DFT results

HgScAu2Si2 (P-6m2) by HSE06 → E_f -0.34 eV atom⁻¹
Ru4RhAl5 (P4/mmm) by r2SCAN → E_f -0.82 eV atom⁻¹
NaSr2TlCl6 (R3) by r2SCAN → E_f -2.33 eV atom⁻¹
Zr2VIn3 (R-3m) by PET-OMat-S (machine-learned potential) → E_f -0.05 eV atom⁻¹
L12 Ni3Sn (Pm-3m) by PBEsol → E_f -0.22 eV atom⁻¹; vs lab value: Ni3Sn (P63/mmc): formation enthalpy -93.8 kJ/mol
TiPtCu (P-6m2) by r2SCAN → E_f -0.53 eV atom⁻¹
BeInAlSe3S (P1) by r2SCAN+rVV10 → E_f -0.94 eV atom⁻¹
Sr2Mg2SeS3 (Pmm2) by LDA → E_f -1.82 eV atom⁻¹
SiO2 (I-4) by vdW-DF2 → E_f -2.95 eV atom⁻¹; vs lab value: SiO2 (amorphous, vitreous): formation enthalpy -903.49 kJ/mol (298 K)
molybdenum triselenide (MoSe3) (Im-3) by GAM → E_f 0.15 eV atom⁻¹
HfTiNbSn (P4mm) by LDA (remark: doubtful: it includes the strain energy of another functional's geometry) → E_f -0.29 eV atom⁻¹
ordered PbSe0.2Te0.8 (R-3m) by r2SCAN+SOC → E_f -0.44 eV atom⁻¹
Rb2TiCl4Br2 (I4/mmm) by PET-OMat-S+D3(BJ) (machine-learned potential) → E_f -1.99 eV atom⁻¹
TiRu3 (Pm-3m) by r2SCAN → E_f -0.21 eV atom⁻¹
Li8Po3Te (Pm-3m) by HSE06 → E_f -1.04 eV atom⁻¹
Cu3Hg2In3Te8 (P-4) by SCAN+rVV10 (remark: doubtful: it includes the strain energy of another functional's geometry) → E_f -0.24 eV atom⁻¹
SrMnCuP2 (I-4m2) by PBEsol (remark: not the ground state) → E_f -0.67 eV atom⁻¹
La2PtNiZn4 (Amm2) by PBEsol → E_f -0.53 eV atom⁻¹
HfScB4 (P6/mmm) by AM05 → E_f -1.00 eV atom⁻¹
InGa4AlAs6 (P3m1) by LDA → E_f -0.31 eV atom⁻¹
Mg2CdHgZnSe5 (Cm) by PBEsol → E_f -0.76 eV atom⁻¹
Mn2PtSn (F-43m) by optPBE-vdW (remark: not the ground state) → E_f 0.00 eV atom⁻¹
KNaTl2Cl4 (P2/m) by r2SCAN → E_f -1.65 eV atom⁻¹
CsKCd2OSe2 (Cm) by MACE-MPA-0 (machine-learned potential) → E_f -1.05 eV atom⁻¹
InCuSb2 (Cmmm) by PET-OMAD-S (machine-learned potential) → E_f 0.08 eV atom⁻¹
WVC2 (P31m) by r2SCAN+SOC → E_f 0.01 eV atom⁻¹
SbInF6 (R-3) by optB88-vdW (remark: doubtful: it includes the strain energy of another functional's geometry) → E_f -2.51 eV atom⁻¹
In2B3As4Sb (Cm) by r2SCAN → E_f 0.09 eV atom⁻¹
calcium magnesium oxide (CaMgO2) (P4/nmm) by PBEsol → E_f -2.65 eV atom⁻¹
NbPt (P4/mmm) by HSE06 → E_f -0.77 eV atom⁻¹
NbIrCo (P63/mmc) by HSE06 → E_f -0.27 eV atom⁻¹
CrFePt2 (I-4m2) by TM → E_f -0.20 eV atom⁻¹